Computed values

According to PET-MAD-S 1.6 (machine-learned potential), AlSb (-1% [110] uniaxial strain) has an energy difference ΔE with respect to the unstrained lattice of 0.719 meV atom⁻¹ and a uniaxial normal stress (compression negative) of -0.744 GPa.
At the r²SCAN-L level, Zr3TiBi2As2 in P3m1, no. 156 (at the lattice parameters of Zr3TiBi2P2) shows an average DOS within approximately ±0.2 eV of the Fermi level of 0.302 states/eV per atom.
According to PBEsol, RbLaO2 in R-3m, no. 166 has an effective mass of electrons of 0.68 m0.
According to PBEsol, NaLiTeO4 in I-4, no. 82 has a stiffness matrix element C33 of 24.79 GPa, a stiffness matrix element C44 of 9.50 GPa, a Hill-averaged Poisson ratio of 0.372, a polycrystalline longitudinal sound velocity of 3.381 km/s, a polycrystalline transverse sound velocity of 1.524 km/s and a Debye temperature ΘD from the average sound velocity of 201.6 K.
At the evGW0@PBEsol level, AuGaSe2 in C2, no. 5 (at the lattice parameters of AuInSe2) shows a calculated direct gap Eg,dir of 1.291 eV.
According to PBEsol, Li2AgIrCl6 in P-3m1, no. 164 (remark: doubtful: the cell is unstable against strain in DFT) has a stiffness matrix element C11 of 7.76 GPa, a stiffness matrix element C12 of 19.40 GPa, a stiffness matrix element C13 of 2.17 GPa, a stiffness matrix element C33 of 27.38 GPa and a stiffness matrix element C44 of -5.28 GPa.
According to AM05, zeta′-Au5Sn has a ΔHf of -0.07 eV/atom. Experimentally, Au5Sn (R32) has a formation enthalpy of -34.8 kJ/mol (ζ′, hcp).
At the GLLB-SC level, 2H delafossite AgAlO2 (+3% axial strain along [0001] at fixed cross-section) shows a calculated direct gap Eg,dir of 2.981 eV.
According to PBEsol, MgZn5S2Te4 in Cm, no. 8 has an effective mass of electrons of 0.12 m0.
At the PBEsol level, MoWO5 in Amm2, no. 38 shows an atomic volume of 13.0 Å³ per atom.
At the PET-MAD-S 1.6+D3(BJ) (machine-learned potential) level, β-PbO2 in P42/mnm (remark: without LO-TO splitting) shows a highest-frequency Γ mode without LO–TO splitting of 650 cm^-1. In experiments on PbO2 (P42/mnm), the highest zone-centre phonon is 653 cm⁻¹ (Raman).
At the r²SCAN-L level, Rh5Ni in P4/mmm, no. 123 (-2% [001] uniaxial strain) shows a calculated electronic band gap of 0.00 eV.
At the PBEsol level, Ra3BaO4 in Cmmm, no. 65 shows a B0 of 71 GPa.
According to r2SCAN, AlTe in Fm-3m, no. 225 (-1.5% [001] uniaxial strain) has an average DOS within approximately ±0.2 eV of the Fermi level of 0.431 states/eV per atom, an average Fermi velocity of 9.847 10⁵ m/s, an energy difference ΔE with respect to the unstrained lattice of 1.630 meV atom⁻¹ and a uniaxial normal stress (compression negative) of -1.562 GPa.
According to PET-OMat-S (machine-learned potential), Ag2B in Pnnm has a ΔHf of 0.76 eV/atom.
At the HSE06 level, Zr2AlIn in I4/mmm, no. 139 (at the lattice parameters of Zr2ZnIn) shows an average DOS within approximately ±0.2 eV of the Fermi level of 0.533 states/eV per atom and an average Fermi velocity of 5.681 10⁵ m/s.